According to HSE06, GeS2 in I-42d has an E_form of -0.4 eV/atom. In experiments on GeS2 (P21/c), the formation enthalpy is -125 kJ/mol (at 298 K, by fluorine bomb calorimetry).

At the r2SCAN+rVV10 level, orthorhombic PtAg2 (031) in Immm shows a work function Φ of 5.0 eV.

At the r2SCAN+rVV10 level, HgZnBeTe3 in Imm2 shows a net magnetization of 0.0 μ_B/atom.

According to r2SCAN, tetragonal SrPd2Si2 in I4/mmm has a theoretical energy gap of 0.0 eV.

At the the study of a defect in HSE06 (in r2SCAN's lattice, along one configuration coordinate) level, a palladium-for-silver substitution in tetragonal AgPN2 in I-42d shows a FWHM of the defect emission band at 300 K (HSE06) of 0.48 eV and a Huang-Rhys factor of the defect (HSE06) of 7.

According to r2SCAN, hexagonal Sr3Ca2As3 (20-21) in P63/mcm has a work function Φ of 2.5 eV.

At the r2SCAN level, monoclinic AgGaSi3H2Cl3 in C2/m shows a mass density of 3.00 g/cc, a formation energy ΔEcp relative to the most competing phases of 72 meV per atom and a cohesive energy (E_coh) of 3.30 eV/atom.

At the r2SCAN level, cubic Eu3Al2Si3O12 in Ia-3d shows a mass density of 5.83 g/cc, a formation energy ΔEcp relative to the most competing phases of 58 meV per atom and a cohesive energy (E_coh) of 6.27 eV/atom.

According to r2SCAN, hexagonal ScCo2 in P63/mmc has a net magnetization of 0.8 μ_B/atom.

According to r2SCANh, trigonal In7Al8IrO24 in P-3m1 has a theoretical energy gap of 2.5 eV.

At the r2SCAN level, orthorhombic Hf2ZrC2N in Immm shows a volume of 12 Å^3/atom.

According to r2SCANh, triclinic Bi3ThGe5BO18 in P1 has a net magnetization of 0.0 μ_B/atom.

According to r2SCAN, trigonal La3CuAl2O9 in P-3c1 has a volume of 11 Å^3/atom.

At the r2SCAN level, tetragonal Ba3Nb9O14Br in P4mm shows a net magnetization of 0.0 μ_B/atom.

At the PBEsol level, the (001) surface of K3Cu2Au11 in P21/m shows a work function Φ of 1.5 eV.

At the r2SCAN level, ZnZrO3 in R3c shows a rigidity modulus of 74 GPa and a modulus of elasticity of 195 GPa.

At the r2SCAN+rVV10 level, trigonal Ge5O(AsO4)6 in P-31c shows a volume of 14 Å^3/atom.

According to r2SCAN+rVV10, cubic Mg30SnTe32 in P-43m has a mass density of 3.86 g/cc, a formation energy ΔEcp relative to the most competing phases of 35 meV per atom and a cohesive energy (E_coh) of 3.15 eV/atom.

According to r2SCAN, monoclinic K5Hf12N18 (101) in P2/m has a surface energy γ of 1.2 J m-2.

According to r2SCAN, rhombohedral Ti2Al4C5 in R-3m has a K0 of 200 GPa.

At the r2SCAN+U level, monoclinic NiV2O6 in C2/m (metal: Li) shows a lower limit of the electrochemical stability window vs. Li of 3.61 V and a gravimetric lithium storage capacity in the initial reduction step of 52 mAh/g.

According to r2SCAN, orthorhombic Ca3Si4B12 in Cmmm has an E_form of -0.4 eV/atom.

At the r2SCAN level, orthorhombic PdSbO4 in Cmmm shows an energy gain of the FM state over the most stable alternative spin configuration of -17 meV per magnetic atom.

According to r2SCAN, monoclinic Cs3Na2Ti8O18 in C2/m (remark: the magnetic order is undecided) has an absolute spin polarisation at the Fermi level of 79 % and an energy gain of the FM state over the most stable alternative spin configuration of -3 meV per magnetic atom.